Calculated properties

| formula | space group | functional | remark | average volume per atom [A^3/atom] | expt. |
|---|---|---|---|---|---|
| epsilon-Ag<sub>3</sub>Sn | Pmmn | DFT (r2SCAN) | - | 18.8 | volume = 18.49 Å³/atom (diffraction) |
| PdAgSb4 | P4/mmm | DFT (r2SCAN) | - | 25.3 | - |
| Ni3Ti-type TiPd<sub>3</sub> | - | EAM (force field) | - | 15.8 | TiPd3 (Pm-3m): volume = 13.94 Å³/atom (diffraction) |
| Bi<sub>5</sub>SbTe<sub>9</sub> | Cm | rev-vdW-DF2 | - | 34.7 | - |
| SrCa<sub>2</sub>Zn<sub>2</sub> | Cmmm | DFT (r2SCAN) | - | 31.8 | - |
| Zr6Zn5In | Immm | DFT (r2SCAN) | - | 19.0 | - |
| Pd<sub>4</sub>Bi<sub>4</sub>TeSe<sub>3</sub> | R3 | PET-MAD-S 1.6 (machine-learned potential) | - | 23.7 | - |
| Cd<sub>6</sub>S<sub>2</sub>SeTe<sub>3</sub> | Cm | Stillinger-Weber (force field) | - | 29.7 | - |
| K<sub>5</sub>AuO<sub>2</sub>Te | P4/mmm | OFR2 | - | 28.9 | - |
| Ba<sub>4</sub>Se<sub>3</sub>Te | I4/mmm | hybrid DFT (HSE06) | - | 38.3 | - |
| In3Bi3TeSe5 | Cm | DFT (r2SCAN) | - | 31.2 | - |
| tungsten triselenide | P2<sub>1</sub>/m | r2SCAN+rVV10 | - | 20.7 | - |
| orthorhombic silicon diphosphide | Pnma | rVV10 | - | 21.1 | SiP2 (Pa-3): volume = 15.36 Å³/atom (diffraction) |
| Na2HgSnSe4 | I-4 | DFT-PBEsol | - | 30.4 | - |
| In<sub>3</sub>GaAl<sub>2</sub>N<sub>4</sub>P<sub>2</sub> | C2 | DFT-PBEsol | doubtful: it relaxed to a cell whose proportions differ from the given one's by over 8% | 15.9 | - |
| Pb<sub>2</sub>SeTe | I4<sub>1</sub>/amd | hybrid DFT (HSE06) | - | 32.1 | - |
| TiTlSn | P2<sub>1</sub>/m | DFT-PBEsol | - | 23.4 | - |
| Sn<sub>3</sub>ZnO<sub>4</sub> | Amm2 | rVV10 | - | 18.4 | - |
| Zr<sub>3</sub>Ti<sub>3</sub>Sn<sub>2</sub> | Pm | DFT (r2SCAN) | - | 20.3 | - |
| TiNb<sub>5</sub>Ge<sub>2</sub> | Amm2 | PET-MAD-S 1.6 (machine-learned potential) | - | 17.0 | - |
| RbNbI<sub>6</sub> | R-3 | PET-OMAD-S (machine-learned potential) | - | 38.5 | - |
| InAl<sub>3</sub>Sb<sub>4</sub> | P1 | DFT (r2SCAN) | - | 30.8 | - |
| HfMn2Al4 | I4/mmm | MACE-MPA-0 (machine-learned potential) | - | 15.0 | - |
| Pd2Au3CuSn6 | P-3m1 | DFT-PBEsol | - | 20.7 | - |
| Au<sub>3</sub>In<sub>5</sub>Sn | Imm2 | DFT (r2SCAN) | - | 24.0 | - |
| AlB2-type chromium diboride | - | DFT-PBEsol | - | 7.4 | volume = 7.82 Å³/atom (diffraction) |
| Fe<sub>8</sub>Sn | I4/mmm | DFT-PBEsol | - | 11.2 | - |
| PdPtSi<sub>4</sub> | Fdd2 | GAM | doubtful: it relaxed to a cell whose proportions differ from the given one's by over 8% | 15.2 | - |
| YRh<sub>2</sub>B<sub>2</sub>C | I4/mmm | SevenNet-l3i5 (machine-learned potential) | - | 12.5 | - |
| CuSn<sub>4</sub> | P4/nbm | DFT-PBEsol | - | 23.3 | - |
| Ga<sub>4</sub>GeSb<sub>2</sub>Te | I-42m | MACE-MPA-0 (machine-learned potential) | - | 28.6 | - |
| Ti<sub>4</sub>Nb<sub>4</sub>Rh | I4/mmm | PET-MAD-S 1.6 (machine-learned potential) | - | 16.9 | - |